Computed values

Compound  Space group  System  Method  Remark  Result  measured
epsilon-indium monoselenide  -  (0001) plane strained biaxially by +3%, remaining dimensions unchanged  PBE+D4  -  energy relative to the unstrained cell 12.81 meV/atom; mean in-plane stress, positive in tension 2.182 GPa  -
AlSi2Se6  C222  -  revPBE  doubtful: it includes the strain energy of another functional's geometry  formation energy -0.21 eV per atom  -
Se3MoO12  P4mm  -  DFT (PBEsol)  -  volume 14.2 Å³ per atom  -
orthorhombic nickel germanide  -  at a pressure of 3 GPa  DFT (PBE)  -  lattice constant a 5.369 Å; lattice constant b 3.458 Å; lattice constant c 5.794 Å; density 8.109 g/cm³; mean distance to the nearest neighbour 2.343 Å; shortest distance from Ni to its first shell of neighbours 2.343 Å  NiGe (Pnma): a = 5.4, b = 3.45, c = 5.85 Å (powder, X-ray diffraction, on the paper's own axes)
diamond cubic silicon  -  -  rev-vdW-DF2  -  Poisson's ratio (Hill average) 0.206; Vickers hardness (empirical estimate) 9.832 GPa; longitudinal speed of sound in a polycrystal 8.748 km/s; transverse speed of sound in a polycrystal 5.325 km/s; elastic Debye temperature 641.9 K  Poisson's ratio = 0.22 (298 K), Vickers hardness = 11.7 GPa (175 g load), longitudinal speed of sound = 9.04 km/s, transverse speed of sound = 5.41 km/s, Debye temperature = 650 K (diamond, 0 K)
FeB-type HfSi  Pnma  -1% biaxial strain in the (001) plane  PET-MAD-S 1.6 (machine-learned potential)  -  energy relative to the unstrained cell 3.343 meV/atom; mean in-plane stress, positive in tension -3.229 GPa  -
NbBa2ScO6  P4/mmm  -1.6% (001) biaxial strain  r2SCAN meta-GGA  -  volume 13.8 Å³ per atom  -
TaSi2CGe2  P3m1  at a pressure of 12 GPa  WC  doubtful: the cells may differ in a second way, such as a distortion that only some of them made, so their differences needn't come from the stated change  density of states within about 0.2 eV of the Fermi level 0.308 states/eV per atom  -
Sc2AlN3  P-3m1  -  DFT (PBE)  -  theoretical band gap 0.39 eV  -
MoW3Si8  C2/m  -  r2SCAN meta-GGA  -  density of states within about 0.4 eV of the Fermi level 0.096 states/eV per atom  -
InCr2LiF8  I422  spin-paired calculation  DFT (PBE)  -  volume 10.8 Å³ per atom  -
LuTaO4  Cmmm  -  r2SCAN meta-GGA  -  theoretical smallest direct gap 3.162 eV  -